r²SCAN run on LiBaPdPb₂ (P4/nmm, tetragonal) finished: V/N = 27.3 Å3/atom
r2SCAN+rVV10 run on LiFeSe₂ (R3m, rhombohedral) finished: V/N = 22.7 Å3/atom
r2SCAN+rVV10 run on PbFCl-type CaHCl finished: V/N = 16.4 Å3/atom; vs observed: volume 16.96 Å³/atom (diffraction)
r2SCAN+U run on V₄Si₂O₁₁ (P1̄, triclinic) finished: V/N = 10.3 Å3/atom
r²SCAN run on orthorhombic RhGe finished: V/N = 15.1 Å3/atom; vs observed: volume 15.01 Å³/atom (diffraction)
r2SCAN+rVV10 run on YNbN₂I₂ (C2/m, monoclinic) finished: V/N = 24.9 Å3/atom
r2SCANh run on Ag3F8 (P21/c) finished: V/N = 13.6 Å3/atom; vs observed: volume 13.71 Å³/atom (diffraction)
r²SCAN run on MnFe₂N (I4/mmm, tetragonal) finished: V/N = 11.0 Å3/atom
r²SCAN run on Tl₂Hg₃Se₄ (C2/c, monoclinic) finished: V/N = 29.3 Å3/atom; vs observed: volume 27.26 Å³/atom (293 K, diffraction)
r²SCAN run on Zr₂SnGeTe₂ (I4/mmm, tetragonal) finished: V/N = 23.3 Å3/atom
GGA-PBE run on NbS (P6̄m2, hexagonal) finished: V/N = 15.7 Å3/atom; vs observed: volume 15.55 Å³/atom (diffraction)
r2SCAN+U run on Na₂Fe₂MoO₅ (C2, monoclinic) finished: V/N = 10.9 Å3/atom
r2SCAN+U run on Cs₂V₅O₁₃ (I4mm, tetragonal) finished: V/N = 17.9 Å3/atom
r2SCAN+U run on CuCrO(PO₄) (C2/c, monoclinic) finished: V/N = 10.5 Å3/atom
GGA-PBE run on SrPtAl₂ (Cmcm, orthorhombic) finished: V/N = 22.5 Å3/atom
optB86b-vdW run on AlSbO₃ (R3̄, rhombohedral) finished: V/N = 14.1 Å3/atom